According to PET-OMat-S (machine-learned potential), Hf5NbCN5 (P3m1) has a K0 of 255 GPa. According to MACE-MPA-0 (machine-learned potential), Pb2ZrNbO6 (P4mm) has a K0 of 107 GPa. At the PBEsol level, Sr2AsF (P4/mmm) shows a K0 of 48 GPa. At the r2SCAN level, In2PAs (P-4m2) shows a K0 of 63 GPa. At the GFN1-xTB (tight binding) level, Si7Ge (P-43m) shows a K0 of 82 GPa. At the GFN1-xTB (tight binding) level, Ge3C (P-4m2) shows a K0 of 98 GPa. According to PET-OMat-S (machine-learned potential), Sr2VSbO6 (P4/mmm) has a K0 of 144 GPa. At the MACE-MPA-0 (machine-learned potential) level, Te2MoO9 (P-3m1) shows a K0 of 159 GPa. When K (Im-3m) is measured, the bulk modulus is 3.33 GPa (cubic, 298 K). At the r2SCAN level, K (Im-3m) shows a K0 of 3 GPa. According to MACE-MPA-0+D3(BJ) (machine-learned potential), Sr2HfZrO6 (P4/m) has a K0 of 154 GPa. According to MACE-MPA-0 (machine-learned potential), ZrGe3O8 (Cmmm) has a K0 of 184 GPa. According to PBE, MgTe (F-43m) has a K0 of 34 GPa. According to SevenNet-0 (machine-learned potential), MnZnSb2O7 (C2) (remark: doubtful: the cell is unstable against strain in DFT) has a K0 of 68 GPa. At the PET-OMAD-S (machine-learned potential) level, ScInAl2N4 (I-4) shows a K0 of 164 GPa. According to SevenNet-l3i5 (machine-learned potential), Mg3Zn2O5 (R-3m) has a K0 of 154 GPa. Measurements on CuBr (F-43m) find a bulk modulus of 38.7 GPa. According to GFN1-xTB (tight binding), γ-CuBr has a K0 of 51 GPa. At the PBE level, MgZn3Se4 (Cm) shows a K0 of 53 GPa. According to PET-OMat-S (machine-learned potential), Ti2Ta2Al5Ni (P4mm) has a K0 of 133 GPa. Measurements on Ru (P63/mmc) find a bulk modulus of 321 GPa. According to r2SCAN, face-centered cubic Ru has a K0 of 335 GPa. Experimentally, Si (Fd-3m) has a bulk modulus of 98.8 GPa (isothermal). At the r2SCAN level, Si (C2/m) shows a K0 of 88 GPa. According to PET-OMat-S (machine-learned potential), RuCoAl2 (Fm-3m) has a K0 of 185 GPa. According to MACE-MPA-0 (machine-learned potential), HfNbC2 (Fd-3m) has a K0 of 305 GPa. According to SevenNet-0 (machine-learned potential), Na2CoFeO4 (P-3m1) has a K0 of 94 GPa. Experiment gives ZnS (F-43m) a bulk modulus of 75.2 GPa (sphalerite, isotropic polycrystal average). According to PBEsol+D3(BJ), sphalerite (ZnS) has a K0 of 84 GPa. According to SevenNet-0 (machine-learned potential), ZrSiC2 (P3m1) (remark: doubtful: the cell is unstable against strain in DFT) has a K0 of 198 GPa. At the SevenNet-0 (machine-learned potential) level, Zr3VC4 (Pm-3m) shows a K0 of 246 GPa. Measurements on Nb (Im-3m) find a bulk modulus of 171.62 GPa (298 K). According to PBE, Nb has a K0 of 169 GPa. According to PBEsol, Al2SeS (Pmn2_1) has a K0 of 32 GPa. According to PBEsol, HfSn2GeO8 (Pm) (on the lattice of HfTi2GeO8) has a K0 of 19 GPa. Experiment gives Ti (P63/mmc) a bulk modulus of 104 GPa (293 K). According to rev-vdW-DF2, hcp Ti has a K0 of 118 GPa. According to Stillinger-Weber (force field), Cd2Hg2S3Te (P3m1) has a K0 of 59 GPa. According to PBE, In3PAs2 (P3m1) has a K0 of 51 GPa.